ZrTaAlC (P-3m1) by DFT-r2SCAN -> V/N 15.7 Å3/atom
Y₂Sc₂InN₅ (R3m) by PET-OMat-S (machine-learned potential) -> formation enthalpy -1.41 eV/atom
Hf₂Sn₂S₃Se₅, sheet by DFT (LDA) -> computed Eg^dir 1.167 eV
Co₂Ag (P3̄m1) by PET-OMat-S (machine-learned potential) -> GH 56.31 GPa, Young's modulus E in the Hill approximation 149.1 GPa, elastic stiffness coefficient c11 257.9 GPa, elastic stiffness coefficient c12 117.0 GPa, elastic stiffness coefficient c13 74.82 GPa, elastic stiffness coefficient c33 231.0 GPa
BTaC₂ (P6₃mc) by PET-OMat-S (machine-learned potential) -> lowest zone-centre optic mode frequency (negative when imaginary) -134.6 cm-1
CdAlS₂Cl (P2/m) by DFT (LDA) -> lowest zone-centre optic mode frequency (negative when imaginary) 39.77 cm-1, mean electronic dielectric constant ε∞ 5.918, isotropically averaged refractive index n(λ → ∞) 2.433
Ba₂ScTaO₆ (P4/mmm) by DFT-r2SCAN (remark: doubtful) -> hole effective mass mh* harmonically averaged over directions 1.658 m_0
Hf₂TiTaSi₄ (Pmmm), at p = 12 GPa by MACE-MPA-0 (machine-learned potential) -> V/N 15.1 Å3/atom
Cu₂S (Pn3̄m) by DFT-r2SCAN -> V/N 19.7 Å3/atom [measured: Cu2S (P43212): volume = 15.02 Å³/atom (diffraction)]
cubic PrO₂, at p = 12 GPa by PBEsol+U (remark: without LO-TO splitting) -> ω_max(Γ) 668 cm-1
Al4Ga3As7 (R3m), +1.5% shear strain between [1-100] and [0001] by PET-MAD-S 1.6 (machine-learned potential) -> strain energy 0.590 meV/atom, shear stress component 0.547 GPa
TiS (P6₃mc) by DFT-r2SCAN (remark: doubtful: it includes the strain energy of another functional's geometry) -> ΔE relative to R3̄m 354.3 meV/atom
Mg₂STe (P4/mmm), at p = 8 GPa by MACE-MPA-0 (machine-learned potential) -> V/N 20.1 Å3/atom
LiZnH₂ (P4/mmm) by DFT-PBEsol -> formation enthalpy -0.04 eV/atom
MoOS (F4̄3m), shear strain of +3.6% between the [001] and [110] directions by SCAN -> net magnetization 0.67 μ_B/atom
NiTe (P63/mmc), on the lattice of CrTe by vdW-DF-C09 -> net magnetization 0.00 μ_B/atom
GeS (R3m), -1% uniaxial strain parallel to [0001] by DFT-PBEsol (remark: doubtful) -> maximum first-shell bond length around germanium 2.804 Å
WMoCo₆ (P6̄m2), +0.5% isotropic strain within the (0001) plane by PET-OMat-S (machine-learned potential) -> strain energy 0.873 meV/atom, average in-plane stress (σxx + σyy)/2 (tensile > 0) 2.425 GPa
Na₂TaNbO₆ (Pmm2) by HSE06@PBE -> computed E_gap 3.88 eV
VO₂ (I4/mmm), -1% isotropic strain within the (100) plane by DFT-PBEsol -> net magnetization 0.32 μ_B/atom
CsTiICl2 (P4/mmm) by revPBE -> net magnetization 0.40 μ_B/atom
Zr₂TiSiO₈ (Cmmm), -3% uniaxial strain parallel to [100] by DFT-PBE (remark: doubtful) -> me* 1.80 m_0
GaAlAsSb (Pmm2), +1% uniaxial strain parallel to [100] by DFT-PBE -> a 4.274 Å, length of lattice vector b 4.240 Å, c-axis lattice parameter 5.945 Å, crystallographic density Dx 4.522 g cm⁻³, mean distance to the closest neighbouring atom 2.566 Å, minimum first-shell distance around Al 2.531 Å
α-Ti (P63/mmc) by GFN1-xTB (tight binding) (remark: without LO-TO splitting) -> ω_max(Γ) 307 cm-1
cubic perovskite CaTiO₃ by rigid-ion Morse (force field) -> V/N 11.4 Å3/atom [measured: CaTiO3 (Pnma): volume = 11.18 Å³/atom (diffraction)]
K₂TaNbO₆ (Fm3̄m) by HSE06@PBE -> computed E_gap 3.68 eV [measured: KTa0.5Nb0.5O3 (alloy): band gap = 3.6 eV]
CsS2O6 (R-3m) by HSEsol -> computed E_gap 1.78 eV
Cs₂PbSiO₄ (P3̄m1) by DFT-r2SCAN (remark: doubtful: it includes the strain energy of another functional's geometry) -> formation enthalpy -1.13 eV/atom
CaZn₂Sb₂ (P3̄m1) by DFT-PBE -> density of states within about 0.2 eV of the Fermi energy 0.043 states/eV per atom
SnPtS₂Se₂ (P2/m) by DFT-r2SCAN (remark: doubtful: it includes the strain energy of another functional's geometry) -> formation enthalpy -0.47 eV/atom
HfZrO₄ (I4₁/a), +2% isotropic strain within the (001) plane by PET-OMat-S (machine-learned potential) -> V/N 11.8 Å3/atom
Pd₂Ni₂GeSi₃ (Pm) by AM05 -> density of states within about 0.2 eV of the Fermi energy 0.302 states/eV per atom